C2BiO3 in C2/m, neutral O vacancy (5-fold site), 36-atom cell; DSH; calculated widest gap near the Fermi level: 2.914 eV; calculated gap between filled and empty levels: 2.914 eV
PtRu2Ti3(101) surface in P4/mmm, t_film = 8.8 Å; LDA (remark: doubtful: it includes the strain energy of another functional's geometry); surface energy: 2.9 J/m2
Pd5Y2SiGe in P4mm; PBEsol; formation energy: -0.9 eV/atom
GaLa2Te(11-20) surface in R-3m, t_film = 8.6 Å; HSE06; density of states within about 0.2 eV of the Fermi level: 0.527 states/eV per atom
HfBa2S2Se2(100) surface in I4/mmm, t_film = 12.3 Å; HSE06; ionization energy: 4.9 eV
stannite SnHgCu2S4, Al atom occupying a Sn lattice site, 1/4 substitution; SG4; calculated gap between filled and empty levels: 0.000 eV
ScCrS3 in R-3, Ca substituting for Sc, 1 in 6; PBEsol; net spin moment of the cell: 17 μB; largest spin moment on one atom: 2.655 μB
Ca4Sb2N(100) surface in I4/mmm, t_film = 4.7 Å; r2SCAN; surface energy: 0.7 J/m2
Sn4SeSTe2 in Pm; RPA@r2SCAN; energy of mixing from Sn2STe and Sn2SeTe in the Pmc21 structure: -0.898 meV/atom
Ga4Mn3(0001) surface in R-3m, t_film = 19.5 Å; r2SCAN (remark: doubtful: it includes the strain energy of another functional's geometry); surface energy: 1.4 J/m2
Lu2Te3(001) surface in Fddd, t_film = 18.9 Å; HISS+SOC; electron affinity: 3.9 eV
ordered HfS0.5Se1.5, neutral Hf vacancy (site 3 of 3) in a sheet, periodic cell with 36 atoms; PBEsol (remark: doubtful: the moment doesn't fit the electron count, so bands are partly filled on this k-mesh); net spin moment of the cell: 1.558 μB; largest spin moment on one atom: 0.215 μB
Ga6NP3As2 in P1, neutral N-on-P antisite (site 2 of 3), 24-atom cell, from the pure elements; r2SCAN; formation energy: 1.5 eV
Nb5Mo4Co in P4/mmm; PET-OMat-S (machine-learned potential); shear modulus (Hill average): 58.24 GPa; Young's modulus (Hill average): 159.6 GPa; elastic constant C11: 321.7 GPa; elastic constant C12: 149.6 GPa; elastic constant C13: 140.8 GPa; elastic constant C33: 333.8 GPa
ordered CoIn0.2Al0.8(101) surface in P4/mmm, t_film = 8.4 Å; r2SCAN; work function: 3.9 eV
Na2LiPSe4 in I-4, (100) surface, 14.2 Å film; HISS; calculated smallest direct gap: 2.923 eV
FrNiBr3 in P63/mmc, neutral Ni-on-Br antisite, 30-atom cell; HSE03 (remark: doubtful); calculated widest gap near the Fermi level: 1.456 eV
ζ′-SnAu5; PBEsol; volume: 18 Å³/atom; vs lab value: volume = 17.88 Å³/atom (diffraction)
wurtzite-stannite ZnCu2SiS4, Ga atom occupying a Si lattice site, 1/4 substitution; HSE06; calculated widest gap near the Fermi level: 2.519 eV; calculated gap between filled and empty levels: 0.000 eV; vs lab value: undoped ZnCu2SiS4 (orthorhombic, wurtzite-derived, Pmn21): band gap = 3.04 eV
Ga2MoNb2(100) surface in P4/mbm, t_film = 6.7 Å; HISS; work function: 4.3 eV
ZnAuCsSe2 in Cmme, Al atom occupying a Zn lattice site, doped with 25% aluminum; HSE06; calculated widest gap near the Fermi level: 2.333 eV; calculated gap between filled and empty levels: 0.000 eV
Ni2MgAsO6 in R3, neutral Mg interstitial, periodic cell with 40 atoms; MVS; density of states within about 0.4 eV of the Fermi level: 0.203 states/eV per atom; spin polarisation near the Fermi level: 89.33 %; net spin moment of the cell: 14 μB; largest spin moment on one atom: 1.545 μB
CaAg2GeSi in I4mm, (100) surface, 6.4 Å film; HSE03; density of states within about 0.2 eV of the Fermi level: 0.292 states/eV per atom
Nb2Ba2O7 in Cmc21, Hf atom occupying a Nb lattice site (6-fold site), 1/8 substitution; HSE06; lattice constant a: 4.024 Å; lattice constant b: 5.939 Å; lattice constant c: 14.09 Å; mean distance from the doped site to its 6 nearest neighbours: 2.087 Å; change in volume per atom: 0.121 %
ordered In0.5Ga0.5P in P3m1; r2SCAN; lattice constant a: 4.001 Å; lattice constant c: 6.621 Å; density: 4.460 g/cm³; mean distance to the nearest neighbour: 2.413 Å; shortest distance between two atoms: 2.362 Å
SrTiPt2Al in I-4m2, neutral Sr vacancy, 25-atom cell; LDA; density of states within about 0.4 eV of the Fermi level: 0.936 states/eV per atom
AgAu3Sr2 in Cm, neutral Au vacancy (site 3 of 3), periodic cell with 24 atoms; PBEsol; density of states within about 0.4 eV of the Fermi level: 0.335 states/eV per atom
Sn3Nb4 in I4/mmm, neutral Sn vacancy (14-fold site), Nb-rich environment, 35 atoms per supercell; MACE-MPA-0 (machine-learned potential); formation energy: 1.5 eV
Pt2ZrSe4Te2 in P3m1; vdW-DF2; density of states within about 0.4 eV of the Fermi level: 0.291 states/eV per atom
TaNbPd4 in Cmmm; LDA; density of states within about 0.4 eV of the Fermi level: 0.633 states/eV per atom
GaSc4GeC2(11-20) surface in P-6m2, t_film = 8.2 Å; BEEF-vdW (remark: doubtful: it includes the strain energy of another functional's geometry); surface energy: 1.4 J/m2
CoGeTe in Pbca, neutral Ge vacancy, relative to the pure elements, supercell of 24 atoms; r2SCAN+rVV10; formation energy: 2.2 eV